First-principles data

| Crystal | Space group | System | Functional | Remark | Result | lab value |
|---|---|---|---|---|---|---|
| cubic nickel orthosilicate | Fd-3m | - | r2SCAN+rVV10 | - | formation energy -2.0 eV per atom | formation enthalpy = -1390 kJ/mol (powder, 298.15 K) |
| tetragonal tellurium tetraiodide | I41/amd | - | r2SCAN+rVV10, corrected for spin-orbit coupling | - | calculated band gap 1.4 eV | - |
| NASICON-type RbTi2(PO4)3 | - | - | revPBE | - | bulk modulus 108 GPa | bulk modulus = 104 GPa (R-3c, single crystal, high-pressure single-crystal XRD) |
| cubic ytterbium titanate | Fd-3m | - | rVV10 | - | magnetic moment 0.2 μB per atom | - |
| gallium nitride | - | - | B3LYP | - | highest phonon at Γ with LO-TO splitting 734 cm⁻¹ | zone-centre LO phonon = 746 cm⁻¹ (wurtzite, E1 (E perpendicular to c)) |
| zinc-blende CuCl | F-43m | - | HSE06 | - | formation energy -0.7 eV per atom | formation enthalpy = -134.7 kJ/mol, or -0.698 eV/atom (zincblende, 298 K) |
| 6H-B phase of Ba3NiSb2O9 | - | - | revPBE | - | lattice constant a 5.912 Å; lattice constant c 14.633 Å | a = 5.837, c = 14.392 Å (hexagonal elpasolite, X-ray diffraction) |
| monoclinic Na2ZnGe2S6 | Cc | on the r2SCAN structure | QSGW | - | calculated least direct gap 4.81 eV | band gap = 3.25 eV |
| Tl3AsS4 | Pnma | - | HSE06 | - | formation energy -0.3 eV per atom | - |
| monoclinic BaCuB2O5 | C2 | on the r2SCAN structure | HSE06 | on the structure from r²SCAN | electronic permittivity 2.93 | - |
| YGG (yttrium gallium garnet) | - | - | PBE0 | - | calculated least direct gap 6.08 eV | optical gap = 5.5 eV (295 K, absorption onset) |
| A15 niobium-germanium | Pm-3n | - | BEEF-vdW | - | lattice constant a 5.167 Å | a = 5.174 Å (β-W, arc-melted, annealed) |
| 1T-nickel ditelluride | P-3m1 | - | HSEsol | - | spin moment of Ni 0.53 μB | - |
| hexagonal Mn5Si3 | - | - | BEEF-vdW | - | formation energy -0.4 eV per atom | formation enthalpy = -231 kJ/mol (298 K) |
| hexagonal TaFe2 | P63/mmc | - | r2SCAN+D4 | - | magnetic moment 1.4 μB per atom | - |
| rutile manganese(II) fluoride | P42/mnm | - | rev-vdW-DF2 | - | calculated least direct gap 2.22 eV | band gap = 9.0 eV (rutile) |
| lawsonite (CaAl2Si2O7(OH)2·H2O) | Cmcm | - | AM05 | - | lattice constant a 5.843 Å; lattice constant b 8.858 Å; lattice constant c 13.140 Å | a = 5.854, b = 8.797, c = 13.139 Å (diffraction, on the paper's own axes) |
| YCl3 | C2/m | - | r2SCAN | - | volume 32 Å³ per atom | volume = 31.05 Å³/atom (diffraction) |
| tetragonal SrAuSi3 | I4mm | - | optB86b-vdW | - | longitudinal speed of sound 4.74 km/s; transverse speed of sound 2.56 km/s; Debye temperature 315 K | Debye temperature = 410 K (polycrystal, calorimetric, low-temperature specific heat) |
| cubic zinc chromite | Fd-3m | - | r2SCAN+D4 | without LO-TO splitting | highest zone-center phonon 692 cm⁻¹ | highest zone-centre phonon = 688 cm⁻¹ (cubic spinel, single crystal, 300 K, Raman scattering) |
| vacancy-ordered double perovskite rubidium hexabromotellurate | - | - | rev-vdW-DF2 | - | calculated band gap 1.8 eV | optical gap = 2.0 eV (300 K, diffuse reflectance) |
| rock salt lead sulfide | - | - | PBE | - | calculated least direct gap 0.49 eV | smallest direct gap = 0.41 eV (rocksalt, 300 K) |
| green phase Y211 | - | - | r2SCAN+rVV10 | in its own antiferromagnetic order | magnetic moment 0.0 μB per atom | - |
| monoclinic CsInTe2 | C2/c | - | HSE06 | - | calculated least direct gap 2.25 eV | - |
| MnGeAs2 | I-42d | on the r2SCAN structure | G₀W₀@r2SCAN+U | - | calculated band gap 1.7 eV | - |
| 2MC-Sb5O7I | - | - | r2SCAN, corrected for spin-orbit coupling | - | formation energy -1.3 eV per atom | - |
| AlB2-type chromium diboride | P6/mmm | - | revPBE+D3 | - | lattice constant a 2.923 Å; lattice constant c 2.992 Å | a = 2.969 Å (hexagonal) |
| LiSrBO3 | P21/c | - | r2SCAN0 | - | calculated band gap 7.4 eV | LiSrBO3 (P21/c): optical gap = 5.81 eV (powder, Gd-doped phosphor study, sol-gel, diffuse reflectance) |
| monoclinic ZnB12O14(OH)10 | P21/c | - | r2SCAN0 | - | volume 9 Å³ per atom | volume = 8.94 Å³/atom (296 K, diffraction) |
| Co2Si | Pnma | - | rev-vdW-DF2 | - | spin moment of Co 0.33 μB | - |
| C15 NbCr2 | - | - | optB88-vdW | - | magnetic moment 0.0 μB per atom | - |
| tetragonal copper indium telluride | I-42d | - | PBE0 | - | volume 30 Å³ per atom | volume = 29.33 Å³/atom (diffraction) |